Computed values

compound, symmetry, system, experimental value, functional, remark, result
hexagonal AlMoN2 (aluminum molybdenum nitride), "P63/mmc, No. 194", -, -, AM05, -, volume 9.3 Å³ per atom
rhombohedral Mn3CoO4 (manganese cobalt oxide), "R-3m, No. 166", -, -, PBEsol, -, volume 9.8 Å³ per atom
rhombohedral InGaPAs, "R3m, No. 160", -, -, PBEsol, -, energy of formation -0.26 eV per atom
monoclinic SiSn, "Cm, No. 8", -, -, LDA, -, energy of formation 0.12 eV per atom
rhombohedral Rb4HgNi3F12 (rubidium mercury nickel fluoride), "R-3m, No. 166", -, -, r2SCAN, -, net moment 0.30 μB per atom
cubic Sr2HfPbO6 (strontium hafnium lead oxide), "Fm-3m, No. 225", -, -, MACE-MPA-0 (machine-learned potential), without LO-TO splitting, top optical phonon 775 cm⁻¹
h-boron nitride, -, (0001) in-plane biaxial strain of -1.2%, "BN (hexagonal (layered), P63/mmc): smallest direct gap = 6.42 eV (film, 300 K, photocurrent excitation spectroscopy)", HSE06@PBE, -, theoretical smallest direct gap 4.942 eV
trigonal WReS3Te, "P3m1, No. 156", -, -, vdW-DF-cx, -, density of states within about 0.2 eV of the Fermi level 0.356 states/eV per atom
MgZn4O5, Cm, "+1% biaxial strain in the (100) plane, other dimensions held", -, PET-OMAD-S (machine-learned potential), -, "energy relative to the unstrained cell 2.296 meV/atom; mean in-plane stress, positive in tension 3.020 GPa"
trigonal InGa3N3As, "P3m1, No. 156", -, -, HSE06, -, theoretical band gap 0.00 eV
cubic double perovskite ScPb2SbO6, -, -, -, r2SCAN, -, lowest optical phonon at the zone centre (negative if imaginary) -137.5 cm⁻¹
rhombohedral Pb2HfZrO6 (lead hafnium zirconium oxide), "R3m, No. 160", at 1.5 GPa, -, PBE, -, hole mass (harmonic mean over directions) 0.879 m_e
hcp copper, -, (11-20) in-plane biaxial strain of +1.2%, unstrained Cu (Fm-3m): volume = 11.83 Å³/atom (diffraction), PET-OMat-S (machine-learned potential), -, volume 12.0 Å³ per atom
monoclinic Cs2Na2VO4 (cesium sodium vanadium oxide), "C2/m, No. 12", -, -, PBE+U, -, volume 18.8 Å³ per atom
K2TaNbO6, P4/mmm, +2% biaxial strain in the (001) plane, -, HSE06@PBE, -, theoretical smallest direct gap 3.778 eV
cubic tungsten(VI) oxide, -, -, WO3 (P21/c): volume = 13.22 Å³/atom (diffraction), BLYP, -, volume 14.3 Å³ per atom
cubic intermetallic Pt3Al, "Pm-3m, No. 221", -, -, MACE-MPA-0 (machine-learned potential), -, longitudinal speed of sound in a polycrystal 4.551 km/s; transverse speed of sound in a polycrystal 2.265 km/s; elastic Debye temperature 306.2 K
rhombohedral Hf5CN4, "R-3m, No. 166", "-3.6% (0001) biaxial strain, out-of-plane dimension fixed", -, WC, -, density of states within about 0.2 eV of the Fermi level 0.264 states/eV per atom
tetragonal WMoO6 (tungsten molybdenum oxide), "P4/mmm, No. 123", "ordered, space group P4/mmm, 67% unlike pairs", -, PBEsol, -, volume 13.7 Å³ per atom
monoclinic Hg3S2Se, "C2, No. 5", -, -, PBE+D3, -, transverse speed of sound in a polycrystal 1.262 km/s; elastic Debye temperature 143.0 K
ZrSSe, -, sheet, -, PW91, -, theoretical smallest direct gap 1.236 eV
rhombohedral Ag5NCl2, "R-3m, No. 166", -, -, PBEsol, -, density of states within about 0.2 eV of the Fermi level 0.256 states/eV per atom
ZB gallium arsenide, -, -, highest zone-centre phonon = 269 cm⁻¹ (far-infrared ellipsometry), PBEsol, without LO-TO splitting, top optical phonon 268 cm⁻¹
hexagonal ZrMoN2 (zirconium molybdenum nitride), "P-6m2, No. 187", (0001) in-plane biaxial strain of +1.5%, -, PBEsol, -, strain normal to the (0001) plane -0.823 %